DFT results

As4Se3O4 in Amm2
functional: SevenNet-l3i5 (machine-learned potential)
remark: doubtful: it relaxed to a cell whose proportions differ from the given one's by over 8%
volume per atom: 17.0 Å³/atom

Ba2CaMgGe2 in Pmc21
functional: DFT (r2SCAN)
volume per atom: 30.8 Å³/atom

Ru4AlGe5 (ruthenium aluminum germanide) in Amm2, no. 38
functional: DFT (r2SCAN)
volume per atom: 14.3 Å³/atom

In2SeS4 in C2/m
functional: rev-vdW-DF2
volume per atom: 24.5 Å³/atom

TiNb2N3 (titanium niobium nitride) in P-6m2, no. 187
functional: SevenNet-0 (machine-learned potential)
volume per atom: 10.8 Å³/atom

Hf-In compound Hf3In5 in Cmmm, no. 65
functional: HSE12+SOC
volume per atom: 21.7 Å³/atom

IrRh3Co4Al8 in P4/mmm
functional: DFT (PBEsol)
volume per atom: 12.3 Å³/atom

IrPb in Cmcm
functional: BEEF-vdW
volume per atom: 22.2 Å³/atom
observed: IrPb (P63/mmc): volume = 19.21 Å³/atom (diffraction)

Ga4B2N4AsP in Cm
functional: hybrid DFT (HSE06)
volume per atom: 11.8 Å³/atom

wurtzite InP in P63mc
functional: DFT (r2SCAN)
volume per atom: 25.7 Å³/atom
observed: InP (F-43m): volume = 25.41 Å³/atom (diffraction)

MgCdTeS in Cm, no. 8
functional: SOGGA
volume per atom: 28.1 Å³/atom

Pt-Al-Ga compound Pt12AlGa3 in P-42m, no. 111
functional: DFT (PBEsol)
volume per atom: 14.7 Å³/atom

MgZn3C4N8 in C2, no. 5
functional: DFT (r2SCAN)
volume per atom: 13.2 Å³/atom

Se3S5 in P1, no. 1
functional: r2SCAN+D3(BJ)
volume per atom: 26.2 Å³/atom

scheelite-type YVO4
functional: r2SCAN+rVV10
volume per atom: 11.7 Å³/atom
observed: YVO4 (I41/amd): volume = 13.28 Å³/atom (diffraction)

AuBi2F12 (gold bismuth fluoride) in P-1, no. 2
functional: r2SCAN+D3(BJ)
volume per atom: 13.9 Å³/atom

AgZn2GaSe4 (silver zinc gallium selenide) in Fmm2, no. 42
functional: optPBE-vdW
volume per atom: 25.0 Å³/atom

FeSeS in P21/c, no. 14
functional: DFT (PBEsol)
volume per atom: 14.4 Å³/atom

CoAg3Al4 in C222
functional: MACE-MPA-0 (machine-learned potential)
volume per atom: 15.4 Å³/atom

AgAlSTe in Cc, no. 9
functional: DFT (PBEsol)
volume per atom: 24.9 Å³/atom

Ti-Ni-Cu-Al compound Ti2Ni2CuAl5 in P4/mbm, no. 127
functional: DFT (PBEsol)
volume per atom: 14.1 Å³/atom

Ni-Sn compound NiSn in P63/mmc, no. 194
functional: DFT (r2SCAN)
volume per atom: 17.0 Å³/atom
observed: volume = 18.18 Å³/atom (diffraction)

Ta3Si2 (tantalum silicide) in P4/mbm, no. 127
functional: PET-OMAD-S (machine-learned potential)
volume per atom: 15.4 Å³/atom

Ba2Ag2Cu2SeS3 in Cm, no. 8
functional: BEEF-vdW
volume per atom: 23.6 Å³/atom

Zn3HgSSeTe2 in Fmm2, no. 42
functional: DFT (PBEsol)
volume per atom: 25.7 Å³/atom

KRhSe2 (potassium rhodium selenide) in P-3m1, no. 164
functional: r2SCAN+rVV10
volume per atom: 22.7 Å³/atom

Mg-Pd-Zn compound MgPd2Zn5 in C2/m, no. 12
functional: PET-MAD-S 1.6 (machine-learned potential)
volume per atom: 15.0 Å³/atom

In2Te5 (indium telluride) in C2/m, no. 12
functional: HSE06+D3
volume per atom: 35.4 Å³/atom
observed: In2Te5 (C2/c): volume = 35.19 Å³/atom (diffraction)

Zr6CuGe2 (zirconium copper germanide) in P-62m, no. 189
functional: DFT (PBEsol)
volume per atom: 19.4 Å³/atom

PbCdHg2Se4 in I-42m
functional: MACE-MPA-0 (machine-learned potential)
volume per atom: 33.4 Å³/atom

SnPbSb2O4Cl2 in Amm2, no. 38
functional: DFT (PBEsol)
volume per atom: 18.0 Å³/atom

Zn2MnNbO6 (zinc manganese niobium oxide) in P1, no. 1
functional: DFT (r2SCAN)
volume per atom: 10.7 Å³/atom